monoclinic Co<sub>2</sub>PdAsTe (space group P2<sub>1</sub>/m, no. 11) by DFT (PBEsol) → atomic volume 16.0 A^3/atom
rhombohedral Sc<sub>2</sub>SeTe<sub>2</sub> (space group R-3m, no. 166), +0.8% biaxial strain parallel to (0001) by DFT-LDA → atomic volume 25.7 A^3/atom
tetragonal PbNbSn<sub>2</sub>O<sub>6</sub> (space group P4mm, no. 99) by MACE-MPA-0 (machine-learned potential) → atomic volume 15.4 A^3/atom
tetragonal AlIr<sub>2</sub>Mn (space group P4/mmm, no. 123) by r2SCAN meta-GGA → atomic volume 13.6 A^3/atom
hexagonal Sc<sub>3</sub>GeN<sub>2</sub> (space group P6<sub>3</sub>/mmc, no. 194) by r2SCAN meta-GGA → atomic volume 14.1 A^3/atom
cubic Al<sub>3</sub>GeN (space group Pm-3m, no. 221), P = 12 GPa by DFT (PBEsol) → atomic volume 12.7 A^3/atom
TaWFe4 (space group P-3m1) by r2SCAN meta-GGA → atomic volume 13.2 A^3/atom
anti-NiAs-type NbN by PET-OMat-S (machine-learned potential) → atomic volume 10.9 A^3/atom; vs observed: volume 10.55 Å³/atom (diffraction)
RuP (space group Pnma) by PET-OMat-S (machine-learned potential) → atomic volume 13.6 A^3/atom
orthorhombic V<sub>6</sub>ZrHfGe<sub>4</sub> (space group Amm2, no. 38), -2.4% biaxial strain parallel to (001) by MACE-MPA-0 (machine-learned potential) → atomic volume 15.1 A^3/atom
tetragonal CoRu<sub>3</sub>WSi<sub>5</sub> (space group P4mm, no. 99) by MACE-MPA-0 (machine-learned potential) → atomic volume 12.5 A^3/atom
Cs2N3Br (space group P4/mbm) by PBEsol+D3(BJ) → atomic volume 25.4 A^3/atom